Calculated properties

Q: What does MN12-SX give for C2 Hg1 N2 S2 (space group P2₁/c)?
A: The calculated minimum direct band gap is 3.829 eV.

Q: What does DD-r²SCANH give for Cd4SeTe3 (space group P3m1)?
A: The calculated minimum direct band gap is 1.507 eV.

Task: estimate the SCAN result for Na1 Sb1 Te2 (space group P4mm) (remark: doubtful: the gap is so narrow that the bands may be crossed or inverted).
Answer: calculated minimum direct band gap 0.052 eV
In experiments on Na1 Sb1 Te2 (alloy, Fm-3m), the band gap is 0.47 eV.

Q: What does vdW-DF-C09 give for CdZn2Se3 (space group Imm2) (at 4 GPa)?
A: The calculated minimum direct band gap is 1.198 eV.

Task: estimate the DFT (LDA) result for hafnium tin oxide (Hf₃SnO₈) (space group Immm).
Answer: calculated minimum direct band gap 2.589 eV

Task: estimate the HSE12s result for platinum diselenide (space group R3̄m).
Answer: calculated minimum direct band gap 1.212 eV

Q: What does HSE06+D3(BJ) give for Ga3 In1 Se2 Te2 (space group R3m) (+1% biaxial strain in the (0001) plane, other dimensions held)?
A: The calculated minimum direct band gap is 0.695 eV, the ΔE vs. the undeformed cell is 1.809 meV/atom and the mean biaxial stress (tension positive) is 1.047 GPa.

Q: What does DD-r²SCANH give for Pb1 Se3 Sr1 Te1 Zn2 (space group Pm)?
A: The calculated minimum direct band gap is 2.535 eV.

Task: estimate the DD-RSH-CAM+SOC result for cesium rubidium telluride (Cs₃RbTe₂) (space group P4̄m2).
Answer: calculated minimum direct band gap 3.488 eV

Q: What does DFT-PBEsol give for SrMg2N2 (space group P-3m1) (+0.75% uniaxial strain along [1-100])?
A: The calculated minimum direct band gap is 1.810 eV.

Task: estimate the DFT (LDA) result for Cs2HgPbSe4 (space group I-4).
Answer: calculated minimum direct band gap 0.330 eV

Task: estimate the r²SCAN+rVV10 result for SnGeS3 (space group R-3) (remark: doubtful: it relaxed to a cell whose proportions differ from the given one's by over 8%).
Answer: calculated minimum direct band gap 0.944 eV
In experiments on SnGeS3 (P21/c), the band gap is 2.23 eV.

Q: What does HSE06+D3(BJ) give for HfZrS4 (space group P2/m) (-2.4% biaxial strain in the (001) plane)?
A: The calculated minimum direct band gap is 1.671 eV.

Task: estimate the DFT-PBEsol result for cadmium selenide (space group R3m).
Answer: calculated minimum direct band gap 0.498 eV
As measured, CdSe (P63mc) has a band gap of 1.7 eV (bulk).

Q: What does DD-RSH-CAM+SOC give for calcium fluoride (space group P6̄2m)?
A: The calculated minimum direct band gap is 13.37 eV.
In the lab, CaF2 (Fm-3m) shows a smallest direct gap of 12.1 eV (far-UV reflectance).

Task: estimate the DD-RSH-CAM result for scandium indium nitride (Sc₅InN₆) (space group Pmmm).
Answer: calculated minimum direct band gap 1.701 eV

Q: What does DFT-HSE06 give for 2H-gallium antimonide?
A: The calculated minimum direct band gap is 0.776 eV.
Experimentally, GaSb (P63mc) has a band gap of 0.84 eV (nanostructure, monochromated valence EELS onset).

Q: What does vdW-DF3-opt1 give for Al4 As3 In2 P3 (space group P3m1) (+1% biaxial strain in the (0001) plane)?
A: The calculated minimum direct band gap is 0.863 eV.

Q: What does DD-RSH-CAM give for Al2 Ge1 Se1 (space group I4̄2d) (+1% biaxial strain in the (001) plane)?
A: The calculated minimum direct band gap is 1.989 eV.

Q: What does B1WC give for yttrium niobate (space group I4₁/amd) (+1.5% shear strain between [100] and [001])?
A: The calculated minimum direct band gap is 5.542 eV.
In experiments on unstrained YNbO4 (C2/c), the band gap is 4.1 eV.

Q: What does DFT-PBEsol give for Ge1 In1 Na1 O4 (space group I4̄)?
A: The calculated minimum direct band gap is 2.597 eV.

Task: estimate the DFT-HSE06 result for yttrium oxide (YO₂) (space group C2/m).
Answer: calculated minimum direct band gap 5.922 eV

Task: estimate the DFT-PBEsol result for MgCd2HgTe4 (space group P3m1).
Answer: calculated minimum direct band gap 0.376 eV

Task: estimate the GW (G₀W₀@PBE) result for C1 Cl1 N1 (space group Pmmn) (at 1.5 GPa).
Answer: calculated minimum direct band gap 8.924 eV

Q: What does AM05 give for cadmium zinc indium oxide (CdZnIn₄O₈) (space group R3m)?
A: The calculated minimum direct band gap is 0.502 eV.

Q: What does HISS+SOC give for sodium magnesium bismuth oxide (Na₃Mg₂BiO₆) (space group C2/m)?
A: The calculated minimum direct band gap is 4.886 eV.

Task: estimate the GW (G₀W₀@HSE06) result for rhombohedral perovskite potassium niobium oxide (-1% biaxial strain in the (11-20) plane).
Answer: calculated minimum direct band gap 4.936 eV

Task: estimate the vdW-DF-cx result for Pb2HgSn3Se6 (space group C2/m) (-1% uniaxial strain along [010]).
Answer: calculated minimum direct band gap 0.427 eV

Q: What does DFT-PBEsol give for Ge1 Mg4 O8 Sn1 (space group P3m1)?
A: The calculated minimum direct band gap is 2.660 eV.

Q: What does DFT-HSE06 give for magnesium zinc oxide (MgZn₂O₃) (space group I4̄m2) (at 8 GPa)?
A: The calculated minimum direct band gap is 3.204 eV.
Measurements on MgZn2O3 (alloy, P63mc) find a band gap of 3.99 eV (film, optical transmission).

Task: estimate the HISS result for Al1 Cd1 In1 Se3 Te1 (space group P1) (+3.6% uniaxial strain along [100], other dimensions held).
Answer: calculated minimum direct band gap 2.445 eV

Task: estimate the DFT-r2SCAN result for CaAgSbO4 (space group I-4).
Answer: calculated minimum direct band gap 1.611 eV